First-principles data

manganese orthotellurate [R$\bar{3}$]
functional: PBE
remark: not the ground state
lattice parameter a: 8.939 Å
cell length c: 10.85 Å
D$_{calc}$: 5.155 g/cm^3
average distance from each atom to its closest neighbor: 2.010 Å
measured: a = 8.867, c = 10.673 Å (293 K, diffraction), density 5.19 g/cm³ (Mg3TeO6 type, pycnometry)